Computed values

We ran PBEsol on AlNi4U (F-43m, No. 216) ((001) plane strained biaxially by +3%, remaining dimensions unchanged) (remark: without LO-TO splitting) and found that its highest-frequency Γ mode without LO–TO splitting is 338 cm⁻¹.

We ran PET-OMAD-S (machine-learned potential) on In3Nb5 (Cmmm, No. 65) (remark: without LO-TO splitting) and found that its highest-frequency Γ mode without LO–TO splitting is 225 cm⁻¹.

We ran EAM (force field) on Fe2Co9Pd (P3m1) (remark: without LO-TO splitting) and found that its highest-frequency Γ mode without LO–TO splitting is 315 cm⁻¹.

We ran SevenNet-0 (machine-learned potential) on C2CdFeO6 (R-3, No. 148) (remark: without LO-TO splitting) and found that its highest-frequency Γ mode without LO–TO splitting is 1339 cm⁻¹.

We ran PET-MAD-S 1.6 (machine-learned potential) on ordered ZnSe0.2Te0.8 (I-4, No. 82) (remark: without LO-TO splitting) and found that its highest-frequency Γ mode without LO–TO splitting is 202 cm⁻¹.

When Cd5PbS3Se3 (P3m1, No. 156) is calculated with SevenNet-l3i5 (machine-learned potential) (remark: without LO-TO splitting), the highest-frequency Γ mode without LO–TO splitting is 256 cm⁻¹.

When tetragonal CaO3Ti (-0.75% axial strain in the [110] direction) is calculated with r²SCAN (remark: without LO-TO splitting), the highest-frequency Γ mode without LO–TO splitting is 846 cm⁻¹.

We ran PET-OMat-S (machine-learned potential) on Ni6AlSe2 (I4mm) (remark: without LO-TO splitting) and found that its highest-frequency Γ mode without LO–TO splitting is 322 cm⁻¹.

We ran MACE-MPA-0 (machine-learned potential) on S3Se4SnZn6 (Cm, No. 8) (remark: without LO-TO splitting) and found that its highest-frequency Γ mode without LO–TO splitting is 311 cm⁻¹.

When Cu4Rh3Ta3 (P3m1, No. 156) is calculated with MACE-MPA-0 (machine-learned potential) (remark: without LO-TO splitting), the highest-frequency Γ mode without LO–TO splitting is 191 cm⁻¹.

When Ti3MoGa2 (Cmmm) is calculated with PBEsol (remark: without LO-TO splitting), the highest-frequency Γ mode without LO–TO splitting is 317 cm⁻¹.

We ran PBEsol on Ag2AlGaS6Zn2 (P1, No. 1) (remark: without LO-TO splitting) and found that its highest-frequency Γ mode without LO–TO splitting is 466 cm⁻¹.

We ran MACE-MPA-0 (machine-learned potential) on IrK4S4 (C2/m, No. 12) (remark: not the ground state; without LO-TO splitting) and found that its highest-frequency Γ mode without LO–TO splitting is 350 cm⁻¹.

When Br6MgSn (P312, No. 149) is calculated with PBEsol+D3(BJ) (remark: without LO-TO splitting), the highest-frequency Γ mode without LO–TO splitting is 235 cm⁻¹.

When AgAu3Sn (C2/c, No. 15) is calculated with r²SCAN (remark: without LO-TO splitting), the highest-frequency Γ mode without LO–TO splitting is 132 cm⁻¹.

We ran SevenNet-l3i5 (machine-learned potential) on NiAg2In3 (P3m1) (remark: without LO-TO splitting) and found that its highest-frequency Γ mode without LO–TO splitting is 224 cm⁻¹.

We ran MACE-MPA-0 (machine-learned potential) on Nb3Pd4 (I4/mmm, No. 139) (remark: without LO-TO splitting) and found that its highest-frequency Γ mode without LO–TO splitting is 182 cm⁻¹.

When C4Cl3CoGeO4 (R3, No. 146) (pressure: 1.5 GPa) is calculated with SevenNet-l3i5+D3(BJ) (machine-learned potential) (remark: without LO-TO splitting), the highest-frequency Γ mode without LO–TO splitting is 2111 cm⁻¹.

We ran PBEsol on Fe7Pd (Pmmm) (remark: without LO-TO splitting) and found that its highest-frequency Γ mode without LO–TO splitting is 311 cm⁻¹.

When Mo4CoRh (F-43m) is calculated with SevenNet-l3i5 (machine-learned potential) (remark: without LO-TO splitting), the highest-frequency Γ mode without LO–TO splitting is 386 cm⁻¹.

In the lab, O3SnTi (R-3) shows a highest zone-centre phonon of 706 cm⁻¹ (powder, 300 K, Raman). When O3SnTi (Amm2, No. 38) is calculated with PBEsol (remark: without LO-TO splitting), the highest-frequency Γ mode without LO–TO splitting is 621 cm⁻¹.

We ran SevenNet-l3i5 (machine-learned potential) on AgMn2SbTe4 (I-42m, No. 121) (remark: not the ground state; without LO-TO splitting) and found that its highest-frequency Γ mode without LO–TO splitting is 158 cm⁻¹.

When C10H24N2NiO6 (C2) (at 4 GPa) is calculated with rVV10 (remark: without LO-TO splitting), the highest-frequency Γ mode without LO–TO splitting is 3488 cm⁻¹.

We ran HSE06+D3 on CSe2 (Cmce, No. 64) (remark: without LO-TO splitting) and found that its highest-frequency Γ mode without LO–TO splitting is 1336 cm⁻¹.

We ran rVV10 on C3H9ClPb (P21/m) (remark: without LO-TO splitting) and found that its highest-frequency Γ mode without LO–TO splitting is 3133 cm⁻¹.

We ran rVV10 on C42H24N16S2 (P-1, No. 2) (remark: without LO-TO splitting) and found that its highest-frequency Γ mode without LO–TO splitting is 3181 cm⁻¹.

When Sc2Au2In3 (C2/m) is calculated with PET-MAD-S 1.6 (machine-learned potential) (remark: without LO-TO splitting), the highest-frequency Γ mode without LO–TO splitting is 231 cm⁻¹.

When Fe3Ta2Zr (P4/mmm, No. 123) is calculated with PBEsol (remark: without LO-TO splitting), the highest-frequency Γ mode without LO–TO splitting is 226 cm⁻¹.

When ordered MgSb0.5P1.5 (Cmc2_1, No. 36) is calculated with PBEsol (remark: without LO-TO splitting), the highest-frequency Γ mode without LO–TO splitting is 354 cm⁻¹.

When CoPdPtRu (Pmmm, No. 47) is calculated with PET-OMat-S (machine-learned potential) (remark: without LO-TO splitting), the highest-frequency Γ mode without LO–TO splitting is 217 cm⁻¹.

When Au4Pd3Sc2 (C2/m, No. 12) is calculated with PBEsol (remark: without LO-TO splitting), the highest-frequency Γ mode without LO–TO splitting is 226 cm⁻¹.

We ran GFN1-xTB (tight binding) on CrRu8 (I4/mmm, No. 139) (remark: without LO-TO splitting) and found that its highest-frequency Γ mode without LO–TO splitting is 226 cm⁻¹.